Calculations on NbW4 (I4/m) with r2SCAN+SOC yield a volume of 16 Å³ per atom. With SevenNet-0 (machine-learned potential), we obtain for BeIn2SiN4 (I-42m) a volume of 12 Å³ per atom. Calculations on Ga2Br4ICl (Cm) with rVV10 yield a volume of 29 Å³ per atom. With PBEsol, we obtain for LaPdGe (P63/mmc) a volume of 22 Å³ per atom. Calculations on SiS2F5 (C2/m) with r2SCAN+D3(BJ) yield a volume of 14 Å³ per atom. With r2SCAN, we obtain for YCuGa2Al4 (P4/mmm) a volume of 18 Å³ per atom. With PBEsol, we obtain for calcium monotelluride (CaTe) (P63/mmc) a volume of 32 Å³ per atom. Experiment gives CaTe (Fm-3m) a volume of 31.93 Å³/atom (diffraction). Calculations on GdTmIn (P63/mmc) with PBEsol yield a volume of 27 Å³ per atom. Calculations on Ba2CN2O (R-3m) with MACE-MPA-0 (machine-learned potential) yield a volume of 21 Å³ per atom. Calculations on NiIn2 (Fm-3m) with MS1 yield a volume of 19 Å³ per atom. Calculations on Sn2Si (Imma) with GFN1-xTB (tight binding) yield a volume of 29 Å³ per atom. Calculations on SiN2 (Pa-3) ((001) in-plane biaxial strain of -1.2%) with r2SCAN yield a volume of 7 Å³ per atom. With r2SCAN, we obtain for Hf2TaInC (P4/mmm) a volume of 18 Å³ per atom. Calculations on ordered SnSe0.75Te0.25 (Cmmm) with r2SCAN yield a volume of 28 Å³ per atom. Calculations on AgCuIn2S2Te2 (C2) with MACE-MPA-0 (machine-learned potential) yield a volume of 28 Å³ per atom. Calculations on TaMoSSe3 (P3m1) with HSE06+D3(BJ) yield a volume of 19 Å³ per atom. Calculations on AuCoSe2 (P63/mmc) with PBEsol yield a volume of 19 Å³ per atom. Calculations on HfRhPtMg (I-4m2) with r2SCAN yield a volume of 16 Å³ per atom. Calculations on Cs2LiLuCl6 (Fm-3m) with PBEsol yield a volume of 27 Å³ per atom. Calculations on MnOsAl (P4/nmm) with r2SCAN yield a volume of 13 Å³ per atom. With TM, we obtain for KSnSb (P3m1) a volume of 35 Å³ per atom. As measured, KSnSb (P63mc) has a volume of 35.89 Å³/atom (diffraction). With r2SCAN, we obtain for CsLiMnTe2 (I-4m2) ((001) in-plane biaxial strain of -0.8%) (remark: not the ground state) a volume of 33 Å³ per atom. Calculations on Li2Au2TiS4 (I-42m) with r2SCAN yield a volume of 21 Å³ per atom. Calculations on NbPt2S3Se3 (P3m1) with r2SCAN+rVV10 yield a volume of 21 Å³ per atom.